Simulation summary

With revPBE, we obtain for Ta_{Ti} (site 2 of 2) in ordered Hf0.25Zr0.25Ti0.5O2 [No. 3] (1 of 4 replaced) a theoretical widest gap in the density of states around EF of 2.889 eV and a theoretical HOMO-LUMO gap of 0.000 eV. Calculations on PtPd2Bi3 [No. 167] with DFT-PBEsol yield a bulk modulus K of 112 GPa. With DFT (r2SCAN), we obtain for neutral v_{Y} in YGa2 [No. 191] (simulation box of 24 atoms) an electronic density of states near the Fermi level (within about 0.4 eV) of 0.408 states/eV per atom. With PBE+D3(BJ), we obtain for TaMoS4 [No. 8] a mean spacing of neighbouring layers of 5.880 Å. In experiments on Si (Fd-3m), the work function is 4.7 eV (single crystal, (110) face, clean reconstructed surface). With WC, we obtain for the (110) surface of β-tin silicon (slab thickness = 6.7 Å) a work function Φ of 4.89 eV. Calculations on neutral v_{Zn} in ordered Mg0.75Zn0.25O [No. 221] (32-atom simulation cell, with respect to the elemental phases) with r²SCAN+D3(BJ) (remark: doubtful: it includes the strain energy of another functional's geometry) yield a formation energy E_f of 4.53 eV. With r²SCAN+D3(BJ), we obtain for an atomically thin sheet of ordered In0.5Ga0.5Se [No. 164] (1L nanosheet) (remark: doubtful: it includes the strain energy of another functional's geometry) a formation energy per atom of -0.60 eV atom⁻¹. With PET-OMat-S (machine-learned potential), we obtain for Ni3Sn2Sb2 [No. 12] a formation energy per atom of -0.20 eV atom⁻¹. In experiments on NbAs (I41md), the volume is 17.39 Å³/atom (diffraction). Calculations on niobium arsenide [No. 109] with DFT-PBEsol yield a mean atomic volume of 17.1 Å³ per atom. Experimentally, MoSeS (P3m1) has an optical gap of 1.78 eV (film, 1 layer, 0 K, photoluminescence of the neutral exciton). With GFN1-xTB (tight binding), we obtain for Te substituting for S (site 2 of 2) in MoSeS [C2/m] (1 in 8) (remark: doubtful: it relaxed to a cell whose proportions differ from the given one's by over 8%) a theoretical widest gap in the density of states around EF of 1.027 eV and a theoretical HOMO-LUMO gap of 1.027 eV. With DFT (r2SCAN), we obtain for CdSnTe3 [No. 160] an electronic density of states near the Fermi level (within about 0.2 eV) of 0.474 states/eV per atom. With DFT (LDA), we obtain for InAlO3 [No. 155] a bulk modulus K of 216 GPa. With CHGNet 0.3.0 (machine-learned potential), we obtain for the (010) surface of ordered Mg0.25Zn0.75O [No. 38] (slab thickness = 7.8 Å) (remark: doubtful: the cell's symmetry or starting geometry may have kept it from a lower structure) a surface energy σ of 2.10 J m⁻². Calculations on ordered In0.75Ga0.25P0.5As0.5 [No. 115] with DFT-PBE yield a theoretical HOMO-LUMO gap of 0.017 eV. With DFT (r2SCAN), we obtain for neutral O_{i} in aluminum niobate [No. 30] (simulation box of 48 atoms) a theoretical widest gap in the density of states around EF of 3.520 eV and a theoretical HOMO-LUMO gap of 3.520 eV. With PBE+D3(BJ), we obtain for the (001) surface of ZnSb2O6 [P42/mnm] (4.7 Å film) (remark: doubtful: it includes the strain energy of another functional's geometry) a surface energy σ of 2.08 J m⁻². Calculations on the (100) surface of ordered Ge0.5Si0.5O2 [No. 4] (slab thickness = 4.4 Å) with PET-MAD-S 1.6 (machine-learned potential) yield a surface energy σ of 0.56 J m⁻². Calculations on As_{Se} (site 5 of 8) in ordered Hg0.375Zn0.625Se [No. 6] (As doping level: 6.25%) with DFT-PBE yield a lattice parameter a of 7.287 Å, a b-axis length of 4.141 Å, a unit-cell parameter c of 14.01 Å, a mean dopant–neighbour distance over the 4 closest atoms of 2.501 Å and a relative variation of the volume per atom of -0.346 %. Calculations on SrCo2P2 [I4/mmm] with DFT-PBE yield an electronic density of states near the Fermi level (within about 0.4 eV) of 0.697 states/eV per atom, a spin polarization near EF of 15.68 % and a highest spin moment of any atom of 0.318 μ_B. Calculations on Mo3Ni2 [C2/m] with LAK (remark: doubtful: it includes the strain energy of another functional's geometry) yield a formation energy per atom of 0.09 eV atom⁻¹. Calculations on Sr_{Sc} (site 1 of 2) in ordered Sc0.5In0.25Al0.25N [No. 10] (-0.5% biaxial strain in the (001) plane (indexed on the ordered cell), 1 in 8) with DFT (r2SCAN) (remark: doubtful: it includes the strain energy of another functional's geometry) yield an energy of substitution of 6.60 eV. Calculations on a (110) surface slab of barium sulfide (~11 Å thick, outermost Ba replaced by Ca) with HSE06@PBE yield an electron affinity χ of 2.67 eV. Calculations on the (11-20) surface of Al3P2As [P3m1] (3.9 Å film) with PBE+D3(BJ) yield an ionisation energy of 5.92 eV. Calculations on an atomically thin sheet of ordered Sn0.75Ge0.25SSe [No. 156] (1L nanosheet) with GLLB-SC yield an electron band mass of 0.40 m0. In experiments on Co (Fm-3m), the mean surface energy is 1.95 J/m² (solid-vapour, near melting point). Calculations on the (111) surface of cobalt [No. 225] (slab thickness = 12.2 Å) with DFT-PBE yield a surface energy σ of 2.07 J m⁻². With DFT-PBE, we obtain for Sn_{In} in ordered Sc0.25In0.25Al0.5N [No. 82] (1-in-4 doping, with -1% equibiaxial strain parallel to (001)) (remark: doubtful: it includes the strain energy of another functional's geometry) an energy of substitution of 1.54 eV. With DFT (r2SCAN), we obtain for neutral v_{N} in sinoite (disilicon dinitride oxide) (30-atom simulation cell, with respect to the elemental phases) (remark: doubtful: it includes the strain energy of another functional's geometry) a formation energy E_f of 6.07 eV. Calculations on the (010) surface of PdNiSi2 [No. 31] (slab thickness = 10.7 Å) with DFT-PBEsol yield a surface energy σ of 1.92 J m⁻². Calculations on neutral In_{Ag} in CuAl2-type AgIn2 (simulation box of 24 atoms) with DFT-PBEsol yield an electronic density of states near the Fermi level (within about 0.4 eV) of 0.384 states/eV per atom. With DFT-PBEsol, we obtain for WTiSe4 [No. 187] an electronic density of states near the Fermi level (within about 0.4 eV) of 0.332 states/eV per atom. Calculations on neutral v_{Ti} in Hf3ZrTi2N6 [No. 2] (simulation box of 24 atoms) with BLYP yield an electronic density of states near the Fermi level (within about 0.4 eV) of 0.308 states/eV per atom. Calculations on ordered InAlSe0.5S2.5 [No. 5] with DFT (r2SCAN) (remark: doubtful: it includes the strain energy of another functional's geometry) yield a mixing enthalpy with respect to R32 InAlS3 and R32 InAlSe3 of 13.96 meV/atom.